Calculated properties

r2SCAN+D3(BJ) predicts that a 2D slab of ZrSe3 (zirconium triselenide) (P21/m) (2 layers) has a calculated energy gap of 0.68 eV. In the lab, bulk ZrSe3 (P21/m) shows a band gap of 1.1 eV (single crystal, 295 K, optical absorption).

HSE06@PBE gives Na3LiC2O6 (Cm) a calculated energy gap of 5.83 eV.

PBE0@PBE gives the (100) facet of tetragonal zirconia (3.6 Å film) a calculated energy gap of 6.19 eV. In the lab, bulk ZrO2 (tetragonal, P42/nmc) shows a band gap of 5.8 eV.

rVV10 gives AuH4CoO4 (P-1) a calculated energy gap of 0.00 eV.